Transverse speed of sound, by material and method

### rock-salt PbSe
| source | value | notes |
|---|---|---|
| experiment | 1750 m/s, or 1.75 km/s | 300 K, ultrasonic pulse-echo |
| experiment | 1760 m/s, or 1.76 km/s | NaCl type |
| PBE | 1.86 km/s | calculated |
| HSE06 | 1.926 km/s | calculated |
| PBEsol | 1.904 km/s | calculated |

### alpha-SnS (Pnma)
| source | value | notes |
|---|---|---|
| experiment | 1701 m/s, or 1.701 km/s | ultrasonic pulse echo |
| PBE | 1.83 km/s | calculated |
| LDA | 2.22 km/s | calculated |
| r2SCAN | 1.91 km/s | calculated |

### Sr(NO3)2 (Pa-3)
| source | value | notes |
|---|---|---|
| experiment | 2.152 km/s | 298 K, Hill average of single-crystal elastic constants |
| r2SCAN | 2.16 km/s | calculated |

### YbAl3 (Pm-3m)
| source | value | notes |
|---|---|---|
| experiment | 3.67 km/s | polycrystal, 295 K, resonant ultrasound spectroscopy |
| r2SCAN | 3.55 km/s | calculated |

### pyrite FeS2 (Pa-3)
| source | value | notes |
|---|---|---|
| experiment | 5.18 km/s | pyrite, isotropic polycrystalline average |
| experiment | 5.45 km/s | pyrite |
| experiment | 5.05 km/s | pyrite |
| LDA | 5.48 km/s | calculated |
| r2SCAN | 5.35 km/s | calculated |
| r²SCAN+rVV10 | 5.4 km/s | calculated |

### rock-salt FeO
| source | value | notes |
|---|---|---|
| experiment | 3.06 km/s | rock salt, polycrystal |
| r²SCAN+U | 3.13 km/s | calculated |
| LDA | 3.43 km/s | calculated |

### normal spinel ZnFe2O4
| source | value | notes |
|---|---|---|
| experiment | 3.425 km/s | single crystal, Hill average of ultrasonic elastic constants of Watanabe et al. |
| experiment | 3.743 km/s | Hill average of ultrasonic elastic constants of Li et al. |
| r²SCAN+U | 3.76 km/s | calculated |

### zinc-blende InP (F-43m)
| source | value | notes |
|---|---|---|
| experiment | 3.103 km/s | zincblende, 300 K, one of two shear modes |
| PBEsol | 2.599 km/s | calculated |
| PBE | 2.616 km/s | calculated |
| LDA | 2.637 km/s | calculated |

### CsCl (Pm-3m)
| source | value | notes |
|---|---|---|
| experiment | 1.576 km/s | CsCl type, 293 K, Hill average from single-crystal constants, ultrasonic pulse |
| experiment | 1.594 km/s | CsCl type, 286 K, Hill average from single-crystal constants, ultrasonic pulse |
| experiment | 1.586 km/s | CsCl type, 298 K, Hill average from single-crystal constants, ultrasonic pulse |
| experiment | 1.585 km/s | CsCl structure, polycrystal, derived from elastic constants and density, VRH average |
| PBE+D3(BJ) | 1.612 km/s | calculated |
| LDA | 1.781 km/s | calculated |
| PET-MAD-S 1.6 (machine-learned potential) | 2.448 km/s | calculated |

### Dy2O3 (Ia-3)
| source | value | notes |
|---|---|---|
| experiment | 2.809 km/s | Mn2O3 type, polycrystal, 298 K, resonance |
| r2SCAN | 2.85 km/s | calculated |

### perovskite KZnF3 (Pm-3m)
| source | value | notes |
|---|---|---|
| experiment | 3.121 km/s | cubic perovskite, 295 K, isotropic Hill average of measured single-crystal elastic constants, ultrasonic pulse |
| PBE | 2.945 km/s | calculated |
| LDA | 3.105 km/s | calculated |
| PBEsol | 3.021 km/s | calculated |

### rutile ZnF2
| source | value | notes |
|---|---|---|
| experiment | 2.818 km/s | rutile, 298 K, Hill average of single-crystal constants, ultrasonic pulse |
| experiment | 2.82 km/s | rutile, 296 K, isotropic Hill average from single-crystal elastic constants, ultrasonic pulse |
| SevenNet-l3i5 (machine-learned potential) | 2.64 km/s | calculated |
| PBEsol | 2.694 km/s | calculated |
| PBE | 2.638 km/s | calculated |

### hcp Ti
| source | value | notes |
|---|---|---|
| experiment | 3125 m/s, or 3.125 km/s | 298 K |
| r2SCAN | 3.392 km/s | calculated |
| PBEsol | 3.072 km/s | calculated |
| spline MEAM (force field) | 3.241 km/s | calculated |

### Na2Al2Si3O10·2H2O (Fdd2)
| source | value | notes |
|---|---|---|
| experiment | 3.53 km/s | natrolite |
| r2SCAN | 3.85 km/s | calculated |

### breyite (CaSiO3) (P-1)
| source | value | notes |
|---|---|---|
| experiment | 4.26 km/s | wollastonite |
| r2SCAN | 3.74 km/s | calculated |

### geikielite (MgTiO3)
| source | value | notes |
|---|---|---|
| experiment | 4.49 km/s | ilmenite structure, polycrystal |
| PET-MAD-S 1.6 (machine-learned potential) | 4.848 km/s | calculated |
| PBEsol | 4.795 km/s | calculated |
| PBE | 4.704 km/s | calculated |